Simulation summary

| compound | symmetry | case | method | result | measured |
|---|---|---|---|---|---|
| Nb$_2$VMo | F-43m | neutral vanadium-on-Nb antisite (next to 4 Mo and 4 Nb), calculated in a cell of 32 atoms | mBEEF | density of states N(E) averaged over approximately E$_F$ ± 0.4 eV 1.186 states/eV per atom | - |
| Sn$_5$S$_8$Se$_2$ | P-3m1 | neutral S-on-Se antisite (S$_\text{Se}$), calculated in a cell of 45 atoms | DFT-LDA | theoretical maximum gap around the Fermi energy 0.697 eV; theoretical HOMO-LUMO gap 0.697 eV | undoped SnS1.6Se0.4 (alloy, P-3m1): band gap 1.9 eV (300 K, piezoreflectance) |